Formula	Symmetry	Functional	Computed bandgap energy [eV]	measured
α-Al$_{4}$SiC$_{4}$	-	HSE06 with spin-orbit coupling	1.0	band gap 2.5 eV (hexagonal wurtzite-type Al4SiC4, phase modulated spectroscopic ellipsometry)
Mg$_{2}$PtO$_{4}$	Imma, No. 74	HSE06	2.9	-
NaLiMg$_{3}$Zn$_{3}$Be$_{4}$Sc$_{2}$Se$_{14}$	Pm, No. 6	HSEsol	2.1	-
Sr$_{2}$OF$_{2}$	P-3m1, No. 164	HSE06	5.9	-
TlGe$_{24}$Si$_{11}$O$_{71}$F	P1, No. 1	r²SCAN	3.6	-
Ca11As4Se5	P-1	HSE06	1.0	-
Na3Mg4CdOF11	Pm	HSE06	4.7	-
Li$_{5}$Mn$_{3}$N$_{3}$	P-62m, No. 189	HSE06	0.0	-
Pt$_{3}$Al$_{2}$Si$_{4}$	P-3m1, No. 164	r²SCAN	0.0	-
Ga2Al5Te10	R3	HSE06	1.8	-
KAgCuNbSe4	Ama2	HSE06	2.2	-
Cd$_{14}$TiSe$_{16}$	P-42$_{1}$m, No. 113	HSE06	1.6	-
MoSi$_{2}$N$_{4}$	P6$_{3}$/mmc, No. 194	HSE06	2.2	MoSi2N4 (P-6m2): band gap 1.94 eV (film, 2D layer grown by CVD)
In2WO6	P321	r²SCANh	4.1	-
CaCu3O4	Pm-3n	HSE06	2.4	-
TlBi$_{7}$In$_{3}$IrTa$_{4}$O$_{28}$	P1, No. 1	HSE06	1.7	-